Q: What does PW91 give for a slab cut parallel to the (010) plane of ordered Ta0.5Nb0.5 (thickness ≈ 14 Å, indexed as {110} in the underlying cubic cell, V substituted for the outermost Nb)?
A: The computed band gap is 0.00 eV.

In experiments on bulk ZrO2 (P21/c), the band gap is 5.5 eV.
Task: estimate the HSE06@PBE result for the (010) surface of monoclinic ZrO2 (space group P21/c) (10.5 Å film).
Answer: computed band gap 3.51 eV